[MACE-MPA-0 (machine-learned potential)] Pb2ZrTiO6 (lead zirconate titanate 50/50) in #25: volume = 15 Å³ per atom
[PET-OMat-S (machine-learned potential)] 6H-SiC in P63mc, +2% biaxial strain in the (10-10) plane: volume = 11 Å³ per atom [observed: unstrained SiC (6-layer polytype, P63mc): volume 10.36 Å³/atom (diffraction)]
[DFT-PBEsol] Sr2AlVO6 in #225: volume = 11 Å³ per atom
[DFT-PBEsol] SrLa2SnO6 in #14, P = 6 GPa: volume = 15 Å³ per atom
[rVV10] AlBP2 in #187: volume = 21 Å³ per atom
[DFT (LDA)] TaTe2 in Pa-3: volume = 26 Å³ per atom [observed: TaTe2 (C2/m): volume 26.32 Å³/atom (diffraction)]
[DFT-PBEsol] Ti2W5 in Fmmm, +1% uniaxial strain along [100]: volume = 16 Å³ per atom
[GFN1-xTB (tight binding)] Ag2ClBr in #166, (0001) in-plane biaxial strain of +1.5%: volume = 23 Å³ per atom
[MACE-MPA-0 (machine-learned potential)] TaVCN in #25, uniaxially strained by -0.75% along [100]: volume = 10 Å³ per atom
[DFT-PBEsol] CuPt-ordered GaAlAs2: volume = 23 Å³ per atom
[MACE-MPA-0 (machine-learned potential)] GeSi2O6 in #21, uniaxially strained by -0.5% along [100]: volume = 15 Å³ per atom
[MACE-MPA-0 (machine-learned potential)] TaMo5N6 in #12, (001) in-plane biaxial strain of +3%: volume = 11 Å³ per atom
[DFT-PBEsol] RuCu4Al10 in #166: volume = 16 Å³ per atom
[LDA+U] Mg2STe in P-4m2: volume = 27 Å³ per atom
[MACE-MPA-0 (machine-learned potential)] Pt2Pd3Ge2Sn3 in #156: volume = 21 Å³ per atom
[PBE+D3(BJ)] Cs3LiGe4 in #62: volume = 35 Å³ per atom
[DFT-PBE] WGeSi in #107, (001) in-plane biaxial strain of +0.75%: volume = 15 Å³ per atom
[PET-MAD-S 1.6 (machine-learned potential)] HgCdSeTe in #25, (010) in-plane biaxial strain of -1.5%: volume = 32 Å³ per atom
[PBE+D3(BJ)] NaLuBiI in P4/mmm: volume = 30 Å³ per atom
[PBE+U] double perovskite barium manganese tungstate: volume = 14 Å³ per atom
[BLYP+D3(BJ)] Ga4Se3S in #160, (0001) in-plane biaxial strain of +0.8%: volume = 24 Å³ per atom
[DFT-PBEsol] Sc2In2As3N in #139: volume = 19 Å³ per atom
[DFT-r2SCAN] wurtzite CdTe in P63mc: volume = 35 Å³ per atom [observed: CdTe (F-43m): volume 34.01 Å³/atom (diffraction)]
[vdW-DF-cx] Sc2F3Br3 in #146: volume = 22 Å³ per atom